{"compound": "TiMo3", "space_group": "Fm-3m", "method": "PET-OMat-S (machine-learned potential)", "cell volume per atom [Å3/atom]": 16}
{"compound": "cubic ordered In0.25Al0.75P", "space_group": "#215", "method": "MACE-MPA-0 (machine-learned potential)", "cell volume per atom [Å3/atom]": 22}
{"compound": "orthorhombic Cu3PS4", "space_group": "#31", "system": "(001)-plane biaxial strain: -0.8%", "experiment": "unstrained Cu3PS4 (Pmn21): volume = 17.52 Å³/atom (diffraction)", "method": "DFT (PBEsol)", "cell volume per atom [Å3/atom]": 17}
{"compound": "tetragonal CaPd2PGe", "space_group": "#107", "method": "r2SCAN+rVV10", "cell volume per atom [Å3/atom]": 18}
{"compound": "monoclinic AuAlSe2", "space_group": "#12", "method": "rMS-RPBEl", "cell volume per atom [Å3/atom]": 23}
{"compound": "rhombohedral MgVN2", "space_group": "#166", "method": "r2SCAN meta-GGA", "cell volume per atom [Å3/atom]": 9}
{"compound": "trigonal TiTa2WN4", "space_group": "#156", "method": "r2SCAN meta-GGA", "cell volume per atom [Å3/atom]": 10}
{"compound": "CuPt-ordered GaP0.5As0.5", "system": "(0001)-plane biaxial strain: -0.5%", "method": "DFT (PBEsol)", "cell volume per atom [Å3/atom]": 21}
{"compound": "tetragonal AgGaS2", "system": "+0.75% [001] uniaxial strain", "experiment": "unstrained AgGaS2 (I-42d): volume = 21.15 Å³/atom (diffraction)", "method": "HSE06 hybrid DFT", "cell volume per atom [Å3/atom]": 22}
{"compound": "orthorhombic SiTe2", "space_group": "#72", "system": "(001)-plane biaxial strain: -1.5%", "method": "vdW-DF-cx", "cell volume per atom [Å3/atom]": 31}
{"compound": "tetragonal Ba2TiS2Te2", "space_group": "#139", "method": "r2SCAN meta-GGA", "cell volume per atom [Å3/atom]": 30}
{"compound": "orthorhombic W2PtPd3", "space_group": "#25", "method": "PET-MAD-S 1.6 (machine-learned potential)", "cell volume per atom [Å3/atom]": 15}
{"compound": "Ca3MgRh4N4", "space_group": "I4/mmm", "method": "HSE06 hybrid DFT", "cell volume per atom [Å3/atom]": 15}
{"compound": "orthorhombic La2Pt2O3N", "space_group": "#69", "method": "HSE06 hybrid DFT", "cell volume per atom [Å3/atom]": 14}
{"compound": "In2Ga2AlAs5", "space_group": "R3m", "method": "rev-vdW-DF2", "cell volume per atom [Å3/atom]": 26}
{"compound": "orthorhombic Mo3Cu", "space_group": "#71", "method": "SG4", "cell volume per atom [Å3/atom]": 15}
{"compound": "delafossite ScCuO2", "space_group": "#166", "system": "-2.4% [1-100] uniaxial strain", "experiment": "unstrained ScCuO2 (R-3m): volume = 12.75 Å³/atom (diffraction)", "method": "r2SCAN+D3(BJ)-ATM", "cell volume per atom [Å3/atom]": 12}
{"compound": "orthorhombic CdMg2STe2", "space_group": "#21", "method": "HISS", "cell volume per atom [Å3/atom]": 27}
{"compound": "orthorhombic CrCu5", "space_group": "#65", "method": "HSE06 hybrid DFT", "cell volume per atom [Å3/atom]": 13}
{"compound": "trigonal CaCu2As2", "space_group": "#164", "method": "MACE-MPA-0 (machine-learned potential)", "cell volume per atom [Å3/atom]": 20}
{"compound": "monoclinic ordered PtGeTe0.5S0.5", "space_group": "#4", "method": "PET-MAD-S 1.6 (machine-learned potential)", "cell volume per atom [Å3/atom]": 19}
{"compound": "hexagonal CaSiTeO6", "space_group": "#188", "system": "+1.5% [0001] uniaxial strain", "method": "DFT (PBEsol)", "cell volume per atom [Å3/atom]": 12}
{"compound": "rhombohedral CaBi2HfO6", "space_group": "#146", "system": "(0001)-plane biaxial strain: -1.2%", "method": "HSE06 hybrid DFT", "cell volume per atom [Å3/atom]": 15}
{"compound": "AlAs", "system": "-3% [110] uniaxial strain", "experiment": "unstrained AlAs (F-43m): volume = 22.67 Å³/atom (diffraction)", "method": "LAK", "cell volume per atom [Å3/atom]": 23}
{"compound": "LaPt5Al2", "space_group": "I4/mmm", "method": "optB88-vdW", "cell volume per atom [Å3/atom]": 17}
{"compound": "trigonal LaAl2SiSn", "space_group": "#156", "method": "PET-OMAD-S (machine-learned potential)", "cell volume per atom [Å3/atom]": 24}
{"compound": "monoclinic Al4N3P", "space_group": "#6", "system": "(001)-plane biaxial strain: +1.5%", "method": "PET-OMAD-S (machine-learned potential)", "cell volume per atom [Å3/atom]": 13}
{"compound": "monoclinic ordered Zn0.75Hg0.25S0.75Se0.25", "space_group": "#6", "method": "r2SCAN meta-GGA", "cell volume per atom [Å3/atom]": 22}
{"compound": "rhombohedral ordered MgSn0.5Ge0.5S3", "space_group": "#146", "method": "SevenNet-l3i5 (machine-learned potential)", "cell volume per atom [Å3/atom]": 20}
{"compound": "trigonal ZrPt3S8", "space_group": "#164", "method": "rVV10", "cell volume per atom [Å3/atom]": 20}
{"compound": "hexagonal Li2Ba2SbBi", "space_group": "#187", "method": "DFT (PBEsol)", "cell volume per atom [Å3/atom]": 31}
{"compound": "orthorhombic VWIrCu", "space_group": "#47", "method": "vdW-DF-cx", "cell volume per atom [Å3/atom]": 14}